Simulation summary

Calculations on an atomically thin sheet of ScAsSe2Te (in the ScSbSe2Te lattice) with PBEsol (remark: without LO-TO splitting) yield a highest-frequency Γ mode without LO–TO splitting of 245 cm^-1.

With PBE+D3(BJ), we obtain for hexagonal InGaSSe (space group P-6m2) (-3% uniaxial strain parallel to [0001]) (remark: without LO-TO splitting) a highest-frequency Γ mode without LO–TO splitting of 317 cm^-1.

Calculations on orthorhombic BaTiO3 (barium metatitanate) (space group Amm2) (-4.5% (010) biaxial strain, out-of-plane dimension fixed) with PBE (remark: without LO-TO splitting) yield a highest-frequency Γ mode without LO–TO splitting of 552 cm^-1. Measurements on unstrained BaTiO3 (Amm2) find a highest zone-centre phonon of 532 cm⁻¹ (Raman scattering).

Calculations on TiF2Br2 (space group Cmmm) (-0.8% biaxial strain in the (010) plane) with PBE+D3(BJ) (remark: without LO-TO splitting) yield a highest-frequency Γ mode without LO–TO splitting of 459 cm^-1.

Calculations on an atomically thin sheet of MoSSe (ε_biax = +2% in plane) with GFN1-xTB (tight binding) (remark: without LO-TO splitting) yield a highest-frequency Γ mode without LO–TO splitting of 367 cm^-1.

Calculations on hexagonal SnMoS4 (space group P-6m2) (+3% uniaxial strain parallel to [0001]) with LDA (remark: without LO-TO splitting) yield a highest-frequency Γ mode without LO–TO splitting of 432 cm^-1.

Calculations on orthorhombic CrBiO4 (space group Cmcm) with SevenNet-0 (machine-learned potential) (remark: without LO-TO splitting) yield a highest-frequency Γ mode without LO–TO splitting of 488 cm^-1.

With rev-vdW-DF2, we obtain for WMoTe4 (space group P-6m2) (remark: without LO-TO splitting) a highest-frequency Γ mode without LO–TO splitting of 282 cm^-1.

With PBE, we obtain for cubic NaYZr2O6 (space group Fm-3m) (remark: without LO-TO splitting) a highest-frequency Γ mode without LO–TO splitting of 874 cm^-1.

Calculations on rock-salt TiC (space group Fm-3m) (+1% biaxial strain in the (111) plane) with MEAM (force field) (remark: without LO-TO splitting) yield a highest-frequency Γ mode without LO–TO splitting of 697 cm^-1.

Calculations on trigonal In3GaSe3S (space group P3m1) (at p = 8 GPa) with PBE+D3(BJ) (remark: without LO-TO splitting) yield a highest-frequency Γ mode without LO–TO splitting of 312 cm^-1.

Calculations on InBiS2 (space group P-6m2) with PBE (remark: without LO-TO splitting) yield a highest-frequency Γ mode without LO–TO splitting of 276 cm^-1.

With PBEsol, we obtain for monoclinic Al2SiGeO7 (space group Cm) (remark: without LO-TO splitting) a highest-frequency Γ mode without LO–TO splitting of 1101 cm^-1.

With PBEsol, we obtain for rhombohedral GaAlNP (space group R3m) (at p = 2.5 GPa) (remark: without LO-TO splitting) a highest-frequency Γ mode without LO–TO splitting of 551 cm^-1.

Calculations on trigonal Y3Sc2BN6 (space group P3m1) with PET-OMat-S (machine-learned potential) (remark: without LO-TO splitting) yield a highest-frequency Γ mode without LO–TO splitting of 646 cm^-1.

Calculations on cubic WS3 (tungsten(VI) sulfide) (space group Pm-3m) (biaxial ε_∥ = +2.4%, (111) plane) with r2SCAN (remark: without LO-TO splitting) yield a highest-frequency Γ mode without LO–TO splitting of 346 cm^-1.